DFT results

crystal & symmetry & system & measured & theory & remark & result \\
\hline
Fe5Co4Ni & R-3m & - & - & PBEsol & - & ΔH_f 0.0 eV per atom \\
TaNb4C5 & Amm2 & - & - & PET-OMat-S (machine-learned potential) & - & bulk elastic modulus 266 GPa \\
Mg3STe2 & P3m1 & - & - & PET-OMAD-S+D3(BJ) (machine-learned potential) & - & C44 9.48 GPa; ν_H 0.375; v_L (polycrystal) 4.084 km s⁻¹; v_t (polycrystal) 1.827 km s⁻¹; Θ_D (elastic) 201.3 K \\
InGaSe2 & P3m1 & +3% uniaxial strain along [11-20] & - & PET-MAD-S 1.6+D3(BJ) (machine-learned potential) & - & cell volume per atom 27 A^3/atom \\
Hg4S3Se & P3m1 & - & - & Stillinger-Weber (force field) & - & bulk elastic modulus 64 GPa \\
Pd2TeSe3 & P21 & biaxial ε_∥ = -2.25%, (010) plane & - & PBEsol & - & DOS near E_F (about ±0.4 eV) 0.545 states/eV per atom; energy difference ΔE with respect to the unstrained lattice 6.809 meV per atom; mean biaxial stress (tension positive) -2.440 GPa \\
Pb2SbBr & P3m1 & biaxial ε_∥ = -0.75%, (0001) plane & - & PBE & - & hole effective mass m_h* harmonically averaged over directions 1.060 m_0; energy difference ΔE with respect to the unstrained lattice 0.459 meV per atom; mean biaxial stress (tension positive) -0.237 GPa \\
α-cristobalite SiO2 & P41212 & external pressure of 3 GPa & SiO2 (P42/mnm) at ambient pressure: optical gap 8.75 eV (single crystal, 290 K, optical absorption threshold) & HSE06+D4 & - & calculated smallest direct gap 7.677 eV \\
MgTiO3 & I4/mcm & at 6 GPa & MgTiO3 (R-3) at ambient pressure: volume 10.25 Å³/atom (diffraction) & PBE & - & cell volume per atom 10 A^3/atom \\
YGaAlN3 & Cm & - & - & PBE & - & lowest optical phonon frequency at Γ (imaginary shown as negative) 132.7 cm-1; mean high-frequency relative permittivity 5.847; mean long-wavelength refractive index 2.418 \\
InGaAlN3 & P3m1 & - & - & PET-MAD-S 1.6 (machine-learned potential) & - & ΔH_f -0.7 eV per atom \\
GaAl2As3 & Cmcm & external pressure of 4 GPa & - & PBE & - & a 4.162 Å; unit cell dimension b 22.50 Å; c 5.540 Å; ρ 4.462 g/cc; average nearest-neighbour interatomic distance 2.447 Å; shortest bond length from Ga to its first coordination sphere 2.460 Å \\
Hf3Se5Te & - & sheet, +1.6% uniaxial strain along a shortest lattice vector, other dimensions held & - & HSE06@PBE & - & E_vac − E_VBM 5.8 eV \\
WMoS2Se2 & P3m1 & (0001) in-plane biaxial strain of +1%, no out-of-plane cell relaxation & - & optB88-vdW & - & hole effective mass m_h* harmonically averaged over directions 0.736 m_0 \\
Sr2VReO6 & Fm-3m & - & - & PBEsol & - & ΔH_f -2.5 eV per atom \\
Ti4Ni7Ga2 & Pbam & - & - & PBE & - & magnetic moment 0.0 μ_B/atom \\
Ti2Sn3O10 & Cmmm & - & - & r2SCAN & - & calculated smallest direct gap 2.218 eV \\
Ge2VSbS5 & P3m1 & - & - & rVV10 & - & cell volume per atom 21 A^3/atom \\
InAs & - & biaxial ε_∥ = +1.5%, (110) plane & unstrained InAs (F-43m): volume 27.79 Å³/atom (diffraction) & GFN1-xTB (tight binding) & - & cell volume per atom 29 A^3/atom \\
Ca4SnBi & P4mm & on the lattice of Ca4AlBi & - & r2SCAN & - & average nearest-neighbour interatomic distance 3.233 Å; ⟨d⟩ from the Sn site to its 9 NNs 3.351 Å \\
YSbI6 & R3 & - & - & PET-MAD-S 1.6+D3(BJ) (machine-learned potential) & - & bulk elastic modulus 11 GPa \\
PtCu2 & C2/m & biaxial ε_∥ = +2%, (001) plane & - & PBE & - & calculated bandgap energy 0.0 eV \\
Ge2SSe & Amm2 & - & - & rev-vdW-DF2 & - & ΔH_f -0.3 eV per atom \\
MnFePb4 & I422 & - & - & PBEsol & - & ΔH_f 0.3 eV per atom \\
NbW2MoTe8 & P-6m2 & - & - & r2SCAN+rVV10 & - & ρ 8.368 g/cc; average nearest-neighbour interatomic distance 2.742 Å; a 3.575 Å; c 28.27 Å; ⟨d⟩ from the Te site to its 3 NNs 2.742 Å \\
NaPt3B & P6/mmm & - & - & LAK & - & calculated bandgap energy 0.0 eV \\
Co4NiSi10 & R-3m & +4.5% shear, axes [1-100] and [0001] & - & LDA & - & calculated bandgap energy 0.0 eV \\
ScN & Fm-3m & cell parameters taken from InN & unstrained ScN (rock-salt, Fm-3m): smallest direct gap 2.1 eV & HSE06 & - & calculated smallest direct gap 2.220 eV \\
RuPd2Ni3Si3 & Amm2 & biaxial ε_∥ = +1.5%, (001) plane & - & PBEsol & - & distance from Si to its farthest first-shell neighbor 2.596 Å; strain perpendicular to the (001) plane -1.790 % \\
Li2HfO3 & C2/m & +3% biaxial strain in the (001) plane, other dimensions held & - & LDA & - & lowest optical phonon frequency at Γ (imaginary shown as negative) 172.0 cm-1; mean high-frequency relative permittivity 3.773; mean long-wavelength refractive index 1.942 \\
CdHgZnS3 & P3m1 & (0001) in-plane biaxial strain of +2%, no out-of-plane cell relaxation & - & PET-MAD-S 1.6 (machine-learned potential) & without LO-TO splitting & ω_max(Γ) 308 cm-1 \\
La2ScO2 & I4/mmm & - & - & r2SCAN+rVV10 & doubtful: it includes the strain energy of another functional's geometry & ΔH_f -2.2 eV per atom \\